Q: What does PBEsol+D3(BJ) give for anti-K2NiF4-type Ca₄Bi₂O (+4.5% shear deformation between [100] and [001]) (remark: without LO-TO splitting)?
A: The highest optical phonon frequency at Γ is 345 1/cm.

In experiments on ScVO4 (I41/amd) at ambient pressure, the highest zone-centre phonon is 914.2 cm⁻¹ (powder, Raman).
Q: What does HISS give for zircon-type scandium vanadate (No. 141) (under 2 GPa) (remark: without LO-TO splitting)?
A: The highest optical phonon frequency at Γ is 1006 1/cm.

Q: What does HSE06+D3 give for Zn2SCl2 (P-3m1) (remark: without LO-TO splitting)?
A: The highest optical phonon frequency at Γ is 296 1/cm.

Q: What does r2SCAN give for MgBi₂O₆ (No. 162) (remark: without LO-TO splitting)?
A: The highest optical phonon frequency at Γ is 572 1/cm.

Task: estimate the MACE-MPA-0 (machine-learned potential) result for SrAgBi (I41md) (at 2 GPa) (remark: without LO-TO splitting).
Answer: highest optical phonon frequency at Γ 150 1/cm

Task: estimate the HSE06 result for Fr₂TlInCl₆ (No. 225) (remark: without LO-TO splitting).
Answer: highest optical phonon frequency at Γ 277 1/cm

Q: What does LDA+SOC give for Sr₃Mg₂Cu₂As₄ (No. 164) (remark: without LO-TO splitting)?
A: The highest optical phonon frequency at Γ is 297 1/cm.

Task: estimate the HSE06+D3(BJ) result for ZnPI (Cmcm) (remark: without LO-TO splitting).
Answer: highest optical phonon frequency at Γ 471 1/cm

Task: estimate the PET-OMat-S (machine-learned potential) result for LiYTe₂ (No. 123) (remark: without LO-TO splitting).
Answer: highest optical phonon frequency at Γ 212 1/cm

Task: estimate the PBEsol result for MgGaPO (No. 29) (remark: without LO-TO splitting).
Answer: highest optical phonon frequency at Γ 456 1/cm

Q: What does MACE-MPA-0 (machine-learned potential) give for Cs₂SCl₄IBr (No. 107) (remark: without LO-TO splitting)?
A: The highest optical phonon frequency at Γ is 294 1/cm.

Q: What does PET-OMat-S (machine-learned potential) give for CdZnPbO₄ (No. 74) (remark: without LO-TO splitting)?
A: The highest optical phonon frequency at Γ is 512 1/cm.